Formula	Symmetry	System	observed	Theory	Atomic volume [Å³/atom]
Ni3Ba	R-3m, #166	-	-	OFR2	18.8
Na2SrBr4	C2/m	-	-	PET-OMAD-S (machine-learned potential)	31.9
Cu4Zn5	I4/mmm, #139	at 4 GPa	-	PBEsol	12.1
MoV2Si	P42/mmc, #131	-	-	PET-OMAD-S (machine-learned potential)	13.2
BaZrN2O8	P-3m1	-	-	r2SCAN	13.5
ordered BeSe0.4Te0.6	I-4m2, #119	at 12 GPa	-	LDA	17.0
Pd2YAg	P4/mmm, #123	-	-	PBEsol	17.9
Nb3Mo3PtAl	R3	-	-	r2SCAN	16.3
ordered Sn0.25Si0.25Ge0.5	R3m, #160	-3% biaxial strain in the (0001) plane	-	rev-vdW-DF2	24.5
SnMn4Mg	F-43m, #216	-	-	OFR2	13.0
Ir3Co	Pm-3m	-	-	LDA	13.0
ReO3-type ScF3	-	-	volume = 16.15 Å³/atom (300 K, diffraction)	PBEsol	16.2